{"formula": "LuH2Br", "case": "neutral vacant H site (10-fold site) in a sheet, 32-atom cell, from the pure elements", "xc": "MACE-MPA-0 (machine-learned potential)", "energy of formation [eV]": 1.21}
{"formula": "ordered Sr0.5Ca0.5AuZn", "sg": "P-3m1, #164", "xc": "r²SCAN+SOC", "density of states within about 0.2 eV of the Fermi energy [states/eV per atom]": 0.523}
{"formula": "sulphotsumoite (Bi3Te2S)", "case": "substitutional Ni on the Bi site (next to 3 S), 1 in 18", "xc": "r²SCAN+rVV10", "lattice parameter a [Å]": 4.264, "lattice parameter c [Å]": 23.80, "mean distance between the dopant and its 3 nearest neighbours [Å]": 2.376, "ΔV_atom/V_atom [%]": -2.693}
{"formula": "Ti3WNi2", "sg": "P4/mmm, #123", "case": "(110) facet, 4.4 Å film", "xc": "DFT (PBEsol)", "specific surface energy [J m-2]": 2.22}
{"formula": "RbUAuTe3", "sg": "Cmcm, #63", "xc": "HSE06 hybrid DFT", "remark": "doubtful", "theoretical bandgap energy [eV]": 1.08}
{"formula": "Ga5Al2N5AsP", "sg": "Cm, #8", "xc": "DFT (PBEsol)", "ΔH_mix relative to Ga5Al2N5P2 (Cm) and Ga5Al2N5As2 (Cm) [meV/atom]": 1.191}
{"formula": "IrCu7", "sg": "Pmmm, #47", "xc": "DFT (PBEsol)", "density of states within about 0.4 eV of the Fermi energy [states/eV per atom]": 0.481}
{"formula": "RbMgCrF6", "sg": "P312", "xc": "DFT (PBEsol)", "E_f [eV atom⁻¹]": -3.01}
{"formula": "Ti2Co", "sg": "Fd-3m, #227", "case": "substitutional Bi on the Ti site (6-fold site), 1 in 16", "xc": "r2SCAN meta-GGA", "ΔE_sub [eV]": 1.02}
{"formula": "Mg8Rh2Au", "sg": "P-1, #2", "case": "neutral H interstitial, 33-atom cell", "xc": "r2SCAN meta-GGA", "maximum atomic displacement in the host lattice [Å]": 0.089}
{"formula": "ordered Cd0.2Hg0.8Se0.3S0.1Te0.6", "sg": "Pm, #6", "xc": "PET-MAD-S 1.6 (machine-learned potential)", "speed of sound (shear waves, polycrystal) [km s⁻¹]": 1.298, "Debye temperature Θ_D from the average sound velocity [K]": 136.1}
{"formula": "Sc5S2", "sg": "C2/c, #15", "case": "(001) facet, 12.4 Å film", "xc": "r²SCAN+D3(BJ)", "workfunction [eV]": 3.38}
{"formula": "Sr8Ag", "sg": "I4/mmm, #139", "case": "(100) facet, 6.8 Å film", "xc": "DFT (PBEsol)", "specific surface energy [J m-2]": 0.36}
{"formula": "ordered Sc0.2In0.6Ga0.2N", "sg": "R3m, #160", "case": "neutral vacant N site (next to 1 Ga and 3 In), 30-atom cell", "xc": "HSE06 hybrid DFT", "theoretical widest gap in the density of states around E_F [eV]": 1.382, "theoretical HOMO-LUMO gap [eV]": 0.000}
{"formula": "Ti3SiC", "sg": "Cmcm, #63", "xc": "HISS", "density of states within about 0.4 eV of the Fermi energy [states/eV per atom]": 0.425}
{"formula": "Mg3Cd2ZnTe6", "sg": "P-4m2, #115", "case": "neutral Zn on the Mg site (site 2 of 2), 48-atom cell, from the pure elements", "xc": "r2SCAN meta-GGA", "energy of formation [eV]": 1.04}
{"formula": "Sc2C", "sg": "P-3m1", "xc": "r²SCAN+SOC", "density of states within about 0.4 eV of the Fermi energy [states/eV per atom]": 0.737}
{"formula": "ordered Pb4SnSe2.5Te2.5", "sg": "P1, #1", "case": "substitutional S on the Se site (site 3 of 5), 1 in 10", "xc": "DFT (PBEsol)", "lattice parameter a [Å]": 4.407, "length of lattice vector b [Å]": 7.633, "lattice parameter c [Å]": 18.18, "mean distance between the dopant and its 6 nearest neighbours [Å]": 3.002, "ΔV_atom/V_atom [%]": -0.416}
{"formula": "CaCoMnGe2", "sg": "I-4m2, #119", "case": "(100) facet, 3.9 Å film", "xc": "PBEsol+SOC", "workfunction [eV]": 3.73}
{"formula": "SrTeF6", "sg": "C2/m, #12", "case": "(010) facet, 9.5 Å film", "xc": "r²SCAN+D3(BJ)+SOC", "specific surface energy [J m-2]": 0.46}
{"formula": "LaNb2Al4", "sg": "I4/mmm, #139", "xc": "DFT (PBEsol)", "bulk modulus B_0 [GPa]": 108}
{"formula": "Mn3Ge", "sg": "Pm-3m, #221", "measured": "Mn3Ge (hexagonal, breathing kagome, P63/mmc): ordered moment 2.2 μB (for Mn, 10 K, polarized neutron diffraction)", "xc": "HSE06 hybrid DFT", "density of states within about 0.2 eV of the Fermi energy [states/eV per atom]": 0.391, "spin polarization P close to the Fermi level [%]": -47.30, "largest atomic spin magnetic moment [μ_B]": 3.270}
{"formula": "InAlGaBP4", "sg": "Pm, #6", "xc": "GFN1-xTB (tight binding)", "polycrystalline shear modulus in the Voigt-Reuss-Hill approximation [GPa]": 21.95, "VRH Young's modulus [GPa]": 59.80, "ΔH_mix relative to InAl2BP4 (Amm2) and InGa2BP4 (Amm2) [meV/atom]": -21.27, "ν (Hill average)": 0.362, "Vickers hardness predicted by an empirical model [GPa]": 3.315, "longitudinal wave velocity of the polycrystalline aggregate [km s⁻¹]": 5.356}
{"formula": "CaLaAgTe3", "sg": "P21/m", "xc": "HSE06 hybrid DFT", "remark": "doubtful: it includes the strain energy of another functional's geometry", "E_f [eV atom⁻¹]": -1.43}